{"compound": "rhombohedral KNbO3", "space_group": "R3m", "method": "DFT (PBE)", "bulk modulus [GPa]": 99, "experiment": "KNbO3 (Amm2): bulk modulus = 142 GPa (high-pressure X-ray diffraction)"}
{"compound": "As₂Te₃", "system": "2D slab, biaxial strain ε∥ = +2.4%", "method": "PET-OMAD-S (machine-learned potential)", "energy relative to the unstrained cell [meV/atom]": 4.994, "mean in-plane stress, positive in tension [N/m]": 0.802}
{"compound": "CrTiCN", "space_group": "R3m", "system": "-3% biaxial strain in the (0001) plane", "method": "SevenNet-l3i5 (machine-learned potential)", "volume [Å³/atom]": 9.1}
{"compound": "BeZnSe₂", "space_group": "P3m1, trigonal", "system": "sheared by +1.5% between the [11̄00] and [0001] axes", "method": "DFT (PBEsol)", "mean distance to the nearest neighbour [Å]": 2.282, "shortest distance from Zn to its first shell of neighbours [Å]": 2.392, "longest distance from Zn to its first shell of neighbours [Å]": 2.426}
{"compound": "Ge₃Si₃N₈", "space_group": "Pm, monoclinic", "system": "uniaxial [001] strain of +2%, laterally clamped", "method": "DFT (PBE)", "mean distance to the nearest neighbour [Å]": 1.791, "shortest distance from N to its first shell of neighbours [Å]": 1.758, "longest distance from N to its first shell of neighbours [Å]": 1.887}
{"compound": "MnCoNi₂", "space_group": "Pmmm, orthorhombic", "method": "DFT (LDA)", "density of states within about 0.4 eV of the Fermi level [states/eV per atom]": 1.380, "largest spin moment on one atom [μB]": 2.696}
{"compound": "W₃Mo₂", "space_group": "C2/m, monoclinic", "system": "biaxially strained by -0.8% in the (001) plane", "method": "PET-OMat-S (machine-learned potential)", "volume [Å³/atom]": 15.9}
{"compound": "B2 NiMn", "space_group": "Pm-3m", "system": "-1% biaxial strain in the (001) plane", "method": "MEAM (force field)", "remark": "without LO-TO splitting", "highest zone-center phonon [cm-1]": 308}
{"compound": "kesterite Cu₂ZnSnSe₄", "method": "PET-OMat-S (machine-learned potential)", "volume [Å³/atom]": 23.9, "experiment": "Cu2ZnSnSe4 (I-42m): volume = 22.93 Å³/atom (diffraction)"}
{"compound": "brunogeierite (GeFe₂O₄)", "system": "AFM stacking of FM (001) layers", "method": "LDA+U", "largest spin moment on one atom [μB]": 3.573, "experiment": "GeFe2O4 (Fd-3m): ordered moment = 4.05 μB (for Fe, the largest amplitude of a modulated moment, at 1.8 K, by neutron diffraction, on a powder)"}
{"compound": "HfTiS₄", "space_group": "P3̄m1, trigonal", "method": "r²SCAN+rVV10", "remark": "without LO-TO splitting", "highest zone-center phonon [cm-1]": 366}
{"compound": "NiZn", "space_group": "P6̄m2, hexagonal", "method": "DFT (r2SCAN)", "remark": "doubtful", "mean Fermi velocity [10⁵ m/s]": 4.522}
{"compound": "Ni₄HfZrSi₄", "space_group": "Cmmm, orthorhombic", "method": "MACE-MPA-0 (machine-learned potential)", "volume [Å³/atom]": 13.7}
{"compound": "Ga4TeSe2S", "space_group": "P3m1", "system": "+3% biaxial strain in the (0001) plane", "method": "PET-MAD-S 1.6+D3(BJ) (machine-learned potential)", "energy relative to the unstrained cell [meV/atom]": 14.40, "mean in-plane stress, positive in tension [GPa]": 2.955}
{"compound": "TaNb2PO10", "space_group": "P4mm", "method": "DFT (PBE)", "hole mass (harmonic mean over directions) [m_e]": 1.502}
{"compound": "CoZn", "space_group": "P6̄m2, hexagonal", "method": "revPBE", "density of states within about 0.2 eV of the Fermi level [states/eV per atom]": 1.094, "mean Fermi velocity [10⁵ m/s]": 2.747, "spin polarisation near the Fermi level [%]": -68.39, "largest spin moment on one atom [μB]": 1.453}
{"compound": "HfZrGeSiO₈", "space_group": "I4̄, tetragonal", "system": "[100] axis strained uniaxially by +0.75%", "method": "DFT (PBE)", "energy relative to the unstrained cell [meV/atom]": 0.465, "uniaxial stress, positive in tension [GPa]": 2.137}
{"compound": "SnSiSe₂F₂", "space_group": "Pmn2₁, orthorhombic", "method": "HSE06@PBE", "calculated band gap [eV]": 1.79}
{"compound": "TaHf₂VC₂", "space_group": "Cm, monoclinic", "method": "DFT (PBEsol)", "remark": "doubtful: it includes the strain energy of another functional's geometry", "formation energy [eV/atom]": -0.55}
{"compound": "CuInO₂", "space_group": "P4mm, tetragonal", "method": "DFT (PBE)", "volume [Å³/atom]": 13.2, "experiment": "CuInO2 (R-3m): volume = 13.60 Å³/atom (diffraction)"}
{"compound": "Hg6SSe2Te3", "space_group": "P3m1", "system": "+3.6% shear strain between [0001] and [1-100]", "method": "DFT (PBEsol)", "energy relative to the unstrained cell [meV/atom]": 1.555, "shear stress [GPa]": 0.440}
{"compound": "Sn₂SSe", "system": "2D slab, uniaxial strain of +2.4% parallel to the shortest primitive vector", "method": "DFT (PBE)", "remark": "doubtful", "electron affinity [eV]": 3.55}
{"compound": "Sn₂Ge₂SeSTe₂", "space_group": "Pm, monoclinic", "system": "biaxially strained by +1.5% in the (001) plane", "method": "HSEsol", "remark": "doubtful: the step to a band edge, which was taken from another method's bands, may not hold here", "calculated smallest direct gap [eV]": 0.634}
{"compound": "PtTiSi", "space_group": "F4̄3m, cubic", "method": "revPBE", "calculated band gap [eV]": 0.00}